When AgAlSe2 (I-42d) is measured, the band gap is 2.7 eV (powder, diffuse reflectance). At the r2SCANh level, chalcopyrite AgAlSe$_{2}$ shows a calculated bandgap energy of 2.41 eV.

At the HSE06 level, In8AsP7 (F-43m) shows a calculated bandgap energy of 1.21 eV.

At the the study of a defect in HSE06 (with r2SCAN's lattice and size correction) level, Sn on Si's site in β-Si3N4 (P63/m) shows a HSE06 defect acceptor level above the VBM of 4.33 eV and a HSE06-calculated depth ΔE of the deepest defect level from the closer of E$_{c}$ and E$_{v}$ of 1.44 eV.

At the r²SCAN level, CaAc$_{3}$ (P6$_{3}$/mmc) shows a mean atomic volume of 45.3 Å³/atom.

According to r²SCAN, the Er$_{2}$Au(010) surface (Pnma) has a surface energy per unit area of 1.26 J m⁻².

At the optB86b-vdW level, ScZrSe6 (Pm) shows an E$_{f}$ of -1.04 eV/atom.

At the r2SCAN+rVV10 level, foordite SnNb$_{2}$O$_{6}$ shows a G of 61 GPa and a Young's modulus of 156 GPa.

At the the study of a defect (r2SCAN+rVV10, against HSE06's band edges) level, manganese at the tantalum position in Ba$_{3}$TaAs$_{3}$O (Pnma) shows a mid-gap defect formation energy in the most favourable chemical-potential limit of 1.80 eV and an E$_{form}$ (lowest-energy defect site, midgap E$_{F}$, growth conditions favouring the defect) of 1.80 eV.

At the HSE06 level, ZnInAsTe (Pmn2$_{1}$) shows a calculated direct band gap of 1.16 eV and a calculated band gap with SOC of 0.96 eV.

At the r²SCAN level, Mn$_{6}$CuGeN$_{2}$ (P4/mmm) shows a mean atomic volume of 12.5 Å³/atom.

Experimentally, CuGaS2 (gallite, I-42d) has a density of 4.35 g/cm³ (calculated from X-ray cell). At the r²SCAN level, chalcopyrite CuGaS$_{2}$ (treated as non-magnetic) shows a theoretical density of 4.41 g/cm3 and an E$_{coh}$ of 3.87 eV/atom.

According to r²SCAN, the manganese interstitial in Ti$_{4}$AlC$_{3}$ (P6$_{3}$/mmc) has a binding energy for single-Mn insertion of -1.63 eV, a volume occupied by a single inserted Mn atom of 10.2 Å3 and a Δμ$_{tot}$ of the cell upon incorporation of a single Mn atom of 4.34 μB.

At the r2SCAN+rVV10 level, Sr8AuBi5 (I-4) shows an elongation of the equilibrium crystal shape of 1.08, an ECS flatness of 1, a percentage of total facet area from the dominant form in the equilibrium morphology of 26 %, a ⟨γ⟩_Wulff of 0.67 J m⁻², a formation energy E$_{f}$ of 5 nm NPs of -0.885 eV/atom and a sphericity Ψ of the equilibrium particle shape of 0.96.

At the r²SCAN level, As$_{4}$S$_{5}$ (P2$_{1}$/m) shows a r2SCAN electronic dielectric constant of 5.61.

At the r2SCAN+rVV10 level, Ba$_{3}$PdSb$_{2}$ (Pnma) shows a mean atomic volume of 35.8 Å³/atom.

At the the study of adsorption in HSE06 (starting from r2SCAN's structures) level, the LiRh$_{3}$(010) surface (Imm2) shows a ΔE_H* (HSE06) of -1.142 eV.